Simulation summary

[HISS] Tl2ReCl6 [#225], (111) surface plane, 22.5 Å thin film (remark: not the ground state): calculated electronic band gap = 3.51 eV
[HSE06] NbW3Mo2 [Imma], (110) surface, 6.1 Å film: calculated electronic band gap = 0.00 eV
[HSE06] Ca3SnPb2Hg3O6Cl6 [#8]: calculated electronic band gap = 3.26 eV
[rMS-RPBEl] Ti6Al3C2N [#182]: calculated electronic band gap = 0.00 eV
[HSE06] Cs2CeI6 [#225], (111) surface plane, 20.3 Å thin film: calculated electronic band gap = 1.89 eV
[r²SCAN+SOC] Ge6SiC [#160]: calculated electronic band gap = 0.00 eV
[HISS] Mo2GaC MAX phase [#194]: calculated electronic band gap = 0.00 eV; vs experiment: band gap 0 eV (a metal, no gap)
[HSE06] Ca2HgSn [#225], (110) surface plane, 16.0 Å thin film: calculated electronic band gap = 0.15 eV
[HSE06@PBE] In3GaSe4 [Pm], sheet, 1 layer: calculated electronic band gap = 2.29 eV
[vdW-DF3-opt2] Zr8N3O2 [C2/m]: calculated electronic band gap = 0.00 eV
[AM05] HgAlGaSe2 [#12]: calculated electronic band gap = 1.22 eV
[r2SCAN] MgPdAu6 [Fmmm], (110) surface, 4.7 Å film: calculated electronic band gap = 0.00 eV
[HSE06] HfCrN [P4/nmm]: calculated electronic band gap = 0.00 eV
[HISS] AgCoCl3 [Cmc21], sheet, 1 layer (remark: not the ground state): calculated electronic band gap = 4.42 eV
[PBEsol] CaAs2 [#62], (010) surface plane, 9.4 Å thin film: calculated electronic band gap = 0.63 eV
[HSE06] Ge3Se4 [#12], (010) surface plane, 7.4 Å thin film: calculated electronic band gap = 0.90 eV
[MN12-SX] Cu4Zn2SiGeS8 [#38]: calculated electronic band gap = 1.67 eV
[r²SCAN+rVV10] NbAlC [#129], (110) surface plane, 8.9 Å thin film: calculated electronic band gap = 0.00 eV
[PBEsol] Ru2CuAl3 [#129]: calculated electronic band gap = 0.00 eV
[BLYP] Si2C [#10], (110) surface plane, 7.7 Å thin film: calculated electronic band gap = 0.00 eV
[HSE06] Pb2HgS3 [#12], (100) surface plane, 12.0 Å thin film: calculated electronic band gap = 1.85 eV
[HSE06] Al5P2As2Sb [#8], (010) surface plane, 6.0 Å thin film: calculated electronic band gap = 0.89 eV
[HSE12s] ScAgZn2 [Fm-3m], (110) surface, 4.5 Å film: calculated electronic band gap = 0.00 eV
[HSE06] Mg4Cu2Zn [#166], (0001) surface plane, 14.1 Å thin film: calculated electronic band gap = 0.00 eV
[HISS] Fe3Al2 [Fdd2]: calculated electronic band gap = 0.00 eV
[HISS+SOC] Ta2Nb [#139], (100) surface plane, 9.8 Å thin film: calculated electronic band gap = 0.00 eV
[TASK] Ag2HgSiSeTe3 [#8]: calculated electronic band gap = 0.74 eV
[optB86b-vdW] MgRuO4 [P2/c], (001) surface, 7.6 Å film: calculated electronic band gap = 0.00 eV
[BEEF-vdW] Zn2In2S5 [#160]: calculated electronic band gap = 0.00 eV; vs experiment: band gap 2.5 eV (IIIa, 300 K, direct, E perpendicular to c, reflection)
[HSE06] Ba2Pt2InPbGe4 [P4mm]: calculated electronic band gap = 0.00 eV
[r2SCAN] Mg4IrPtIn2 [#187]: calculated electronic band gap = 0.00 eV
[EV93] Mg2Zn3SSe4 [#160], (11-20) surface plane, 8.0 Å thin film: calculated electronic band gap = 2.68 eV